With HSE06+D3(BJ), we obtain for C₁₂H₈AgN₅O₃ in C2, no. 5 (pressurized to 2 GPa) a calculated lowest direct band-gap energy E_dir of 3.102 eV and a hole effective mass m_h* harmonically averaged over directions of 4.020 m0. Calculations on C₉H₆FNO₃S in P-1, no. 2 with TASK yield a calculated lowest direct band-gap energy E_dir of 3.871 eV. With mTASK, we obtain for AgYSSe in P2₁, no. 4 (pressurized to 2 GPa) a calculated lowest direct band-gap energy E_dir of 2.125 eV. With r2SCAN+D3(BJ), we obtain for ZnAs₂Te in R3m, no. 160 (biaxial ε_∥ = +1%, (0001) plane) a calculated lowest direct band-gap energy E_dir of 0.822 eV. With HISS, we obtain for C₁₆H₂₄Cl₂N₂O₄ in P-1, no. 2 (biaxial ε_∥ = +1%, (001) plane) a calculated lowest direct band-gap energy E_dir of 2.962 eV. With HSEsol, we obtain for hexagonal ZnTe in P6₃mc, no. 186 (+3% biaxial strain in (11-20), no Poisson relaxation) a calculated lowest direct band-gap energy E_dir of 1.645 eV. Measurements on ZnTe (P63mc) find a band gap of 2.3 eV (nanostructure, micro-photoluminescence of single nanowires at room temperature). Calculations on C₁₄H₁₈Br₂At₂N₂ in P-1, no. 2 with B1WC yield a calculated lowest direct band-gap energy E_dir of 3.483 eV. With DD-r2SCANH, we obtain for LiAs₃O₈ in C2/m, no. 12 a calculated lowest direct band-gap energy E_dir of 4.433 eV. With SCAN0, we obtain for Mg2Cd3S3Te2 in R3m a calculated lowest direct band-gap energy E_dir of 1.855 eV. With RS-DDH, we obtain for C12H12CrO6 in R3 a calculated lowest direct band-gap energy E_dir of 5.881 eV. With DFT-LDA, we obtain for orthorhombic tridymite (SiO₂) in C222₁, no. 20 (+2% axial strain along [100] at fixed cross-section) a calculated lowest direct band-gap energy E_dir of 5.406 eV. In the lab, unstrained SiO2 (P42/mnm) shows an optical gap of 8.75 eV (single crystal, 290 K, optical absorption threshold). With GW (G₀W₀@HSE06), we obtain for SiGe5O12 in Cm (at 1.5 GPa) a calculated lowest direct band-gap energy E_dir of 7.303 eV. With GW (G₀W₀@r2SCAN), we obtain for Ti₂ZrBa₃O₉ in Amm2, no. 38 a calculated lowest direct band-gap energy E_dir of 3.717 eV. With rev-vdW-DF2, we obtain for As₂O₃ in R3m, no. 160 (-3% axial strain along [1-100] at fixed cross-section) (remark: doubtful: it relaxed to a cell whose proportions differ from the given one's by over 8%) a calculated lowest direct band-gap energy E_dir of 2.753 eV. Experimentally, unstrained As2O3 (monoclinic, P21/c) has a band gap of 4.0 eV. Calculations on AgBr₃ in R-3m, no. 166 with WC (remark: doubtful: the gap is so narrow that the bands may be crossed or inverted) yield a calculated lowest direct band-gap energy E_dir of 0.047 eV. Calculations on MgAt₂ in I-42d, no. 122 with r2SCAN+rVV10 yield a calculated lowest direct band-gap energy E_dir of 3.165 eV. With HSE06 hybrid DFT, we obtain for ReSTe in F-43m, no. 216 (-1.5% strain applied along the [110] axis) a calculated lowest direct band-gap energy E_dir of 1.007 eV. With HSE06+D3(BJ), we obtain for C₆H₄IN₃ in Fdd2, no. 43 a calculated lowest direct band-gap energy E_dir of 4.024 eV and a hole effective mass m_h* harmonically averaged over directions of 1.876 m0. With vdW-DF2, we obtain for P in R-3m, no. 166 (+2.4% strain applied along the [0001] axis) a calculated lowest direct band-gap energy E_dir of 2.903 eV. Measurements on unstrained P (black phosphorus, Cmce) find a band gap of 0.3 eV (bulk). Calculations on BiN₉ in R-3, no. 148 with DSH yield a calculated lowest direct band-gap energy E_dir of 4.734 eV. Calculations on Pb₅CdS₂Se₄ in P1, no. 1 with revM11 yield a calculated lowest direct band-gap energy E_dir of 5.154 eV. Calculations on C₁₀H₄Cl₂N₂S in P-1, no. 2 (pressurized to 1.5 GPa) with r2SCAN+D3(BJ) yield a calculated lowest direct band-gap energy E_dir of 1.458 eV. Calculations on ZnLiNaTe₂ in P3m1, no. 156 (biaxial ε_∥ = +3%, (0001) plane) with HSE06 hybrid DFT yield a calculated lowest direct band-gap energy E_dir of 1.575 eV, a hole effective mass m_h* harmonically averaged over directions of 0.435 m0, a strain energy per atom of 10.25 meV per atom and an average in-plane normal stress (+ tensile, − compressive) of 1.858 GPa. Calculations on SiN₂ in Pa-3, no. 205 (+1.2% strain applied along the [001] axis) with HSE06 hybrid DFT yield a calculated lowest direct band-gap energy E_dir of 7.339 eV, a strain energy per atom of 2.273 meV per atom and a uniaxial stress (tension positive) of 8.700 GPa.